DFT results

DFT (LDA) run on InGaPSb [P3m1], (11-20) surface, 8.4 Å film finished: ionization potential = 5.13 eV
GFN1-xTB (tight binding) run on WNbS₂Se₂ [#156], Bi dopant on a Se site (next to 3 Nb), doped with 12.5% bismuth finished: density of states within about 0.4 eV of the Fermi energy = 0.516 states/eV per atom
SevenNet-0 (machine-learned potential) run on Ca₄Te₃Se [#221], neutral Te on the Ca site (next to 6 Te), 32 atoms per supercell, pure elements as reference finished: defect formation energy = 3.86 eV
HSE06@PBE run on ZrSiO₄ [#216], (110) facet, film thickness 8.8 Å finished: ionization potential = 7.15 eV
DFT-PBEsol run on Li-Ga compound Li₂Ga, slab cut parallel to the (010) plane, ~9 Å thick, outermost Li replaced by Zn finished: density of states within about 0.2 eV of the Fermi energy = 0.427 states/eV per atom
WC run on TiZrSnS₆ (titanium zirconium tin sulfide), atomically thin sheet finished: enthalpy of mixing from the two-dimensional end members TiSn₂S₆ and TiZr₂S₆ of the same structure type = 8.092 meV atom⁻¹
PET-OMat-S (machine-learned potential) run on Li-Sn compound Li₂Sn₅ [#127], (100) facet, film thickness 10.2 Å finished: E_surf = 0.41 J/m^2
optB88-vdW run on MoSeTe [P-6m2], P substituting for Te, 1 in 8 (remark: doubtful: it includes the strain energy of another functional's geometry) finished: ΔE_sub = 0.26 eV
vdW-DF-cx run on LiFeP (lithium iron phosphide) [#129], Pt dopant on a Fe site, sublattice concentration 1/8 (remark: doubtful: it includes the strain energy of another functional's geometry) finished: ΔE_sub = 0.04 eV
DFT-PBEsol run on Na-Mg-Sn compound Na₂MgSn [#194] finished: volume = 27.2 Å³/atom [observed: volume = 27.85 Å³/atom (293 K, diffraction)]
MACE-MPA-0 (machine-learned potential) run on Cu2InGaO4 [P-3m1], (11-20) surface, 7.8 Å film finished: E_surf = 0.74 J/m^2
hybrid DFT (HSE06) run on Al2InGaO6 [R3] (remark: doubtful: it includes the strain energy of another functional's geometry) finished: energy of mixing ΔE_mix (reference states: In₃GaO₆ and Al₃GaO₆, both in space group R3) = 36.42 meV atom⁻¹
HSE06@PBE run on In₂Ga₃As₅ (indium gallium arsenide) [#5] finished: computed minimum direct band gap = 0.729 eV [observed: Ga0.6In0.4As (alloy, F-43m): band gap = 0.9 eV (polycrystal, direct, n-type, extrapolated to 0 K, optical absorption)]
DFT-PBE run on Pt-Au-Cu compound Pt₃Au₂Cu [#12], (100) facet, film thickness 17.0 Å finished: vacuum work function = 5.24 eV
DFT-PBEsol run on HfSnS4 [Imma], (110) surface, 7.7 Å film finished: conduction band minimum below the vacuum level = 5.28 eV
DFT-PBE run on GeSiO4 [P-421m] finished: lattice parameter a = 4.342 Å, c = 5.593 Å, calculated density = 5.189 g/cm³, average nearest-neighbour interatomic distance = 1.800 Å, smallest interatomic separation = 1.784 Å